First-principles data

compound  space group  system  method  result  experimental value
lead sulfide  P2₁/m, no. 11  -  DSH  calculated largest spacing between adjacent energy levels near the Fermi level 1.688 eV; calculated E_LUMO − E_HOMO 1.688 eV  PbS (cubic, Fm-3m): band gap 0.41 eV (298 K)
strontium metasilicate  Pm-3m, no. 221  Se-on-O substitution, on 1 of 24 sublattice sites  r2SCAN meta-GGA  calculated largest spacing between adjacent energy levels near the Fermi level 2.862 eV; calculated E_LUMO − E_HOMO 2.862 eV  -
CsRbHgSn  Amm2  -  HSE06 hybrid DFT  calculated largest spacing between adjacent energy levels near the Fermi level 0.677 eV; calculated E_LUMO − E_HOMO 0.677 eV  -
scheelite-type calcium tungstate  -  Ba-on-Ca substitution, Ba doping level: 25%  HSE06 hybrid DFT  calculated largest spacing between adjacent energy levels near the Fermi level 5.949 eV; calculated E_LUMO − E_HOMO 5.949 eV  -
AuGaS₂  R-3m, no. 166  Br-on-S substitution, Br doping level: 12.5%  HSE06 hybrid DFT  calculated largest spacing between adjacent energy levels near the Fermi level 0.778 eV; calculated E_LUMO − E_HOMO 0.000 eV  -
AgMnBr₃  C2/m, no. 12  -  HSE06 hybrid DFT  calculated largest spacing between adjacent energy levels near the Fermi level 3.332 eV; calculated E_LUMO − E_HOMO 3.332 eV; maximum site-projected spin moment 4.554 Bohr magnetons  -
strontium orthostannate  Cmce, no. 64  Ga-on-Sn substitution, on 1 of 4 sublattice sites  B1WC  calculated largest spacing between adjacent energy levels near the Fermi level 3.716 eV; total magnetic moment per cell 1 Bohr magnetons; maximum site-projected spin moment 0.253 Bohr magnetons  undoped Sr2SnO4 (Cmce): optical gap 4.6 eV (roughly, at an unstated temperature, by optical absorption)
CoAsTe  P2₁3, no. 198  -  r2SCAN meta-GGA  calculated largest spacing between adjacent energy levels near the Fermi level 0.583 eV; calculated E_LUMO − E_HOMO 0.583 eV  -